According to r2SCAN meta-GGA, CuAlTeS (I212121) has a bulk modulus B0 of 67 GPa.

At the r2SCAN meta-GGA level, Co2Ge4Sm3 (C2/m) shows a bulk modulus B0 of 92 GPa.

Measurements on O3SiSr (Pm-3m) find a bulk modulus of 211 GPa (diamond-anvil cell P-V data). At the r2SCAN meta-GGA level, delta-O3SiSr shows a bulk modulus B0 of 74 GPa.

At the r2SCAN meta-GGA level, Ca7SiN6 (Pbcn) shows a bulk modulus B0 of 87 GPa.

According to r²SCAN+rVV10, BI12Zr6 (R-3) has a bulk modulus B0 of 22 GPa.

According to r2SCAN meta-GGA, Al3Ru2 (I4/mmm) has a bulk modulus B0 of 195 GPa.

According to r2SCAN meta-GGA, Li5Ti8O16 (P1) has a bulk modulus B0 of 166 GPa.

According to r2SCAN meta-GGA, O8Pb3Sr2 (C2/m) has a bulk modulus B0 of 94 GPa.

At the r²SCAN+rVV10 level, Ag3Ba4Zn (Pmm2) shows a bulk modulus B0 of 23 GPa.

At the r2SCAN meta-GGA level, Nb2Te2Se (P21/m) shows a bulk modulus B0 of 26 GPa.

In experiments on CaIrO3 (Cmcm), the bulk modulus is 180.2 GPa (powder, in situ x-ray diffraction under pressure). At the r2SCAN meta-GGA level, CaIrO3 (Cmcm) shows a bulk modulus B0 of 180 GPa.

At the r2SCAN meta-GGA level, B36CGe9Mg3 (R3m) shows a bulk modulus B0 of 155 GPa.

At the r²SCAN+rVV10 level, orthorhombic perovskite LaO3Sc shows a bulk modulus B0 of 171 GPa.

According to r2SCAN meta-GGA, delafossite AgLuO2 (R-3m) has a bulk modulus B0 of 123 GPa.

According to DFT (PBEsol), BaOsSi (P4/nmm) has a bulk modulus B0 of 18 GPa.

According to r2SCAN meta-GGA, Cu2NaO2 (Pnma) has a bulk modulus B0 of 74 GPa.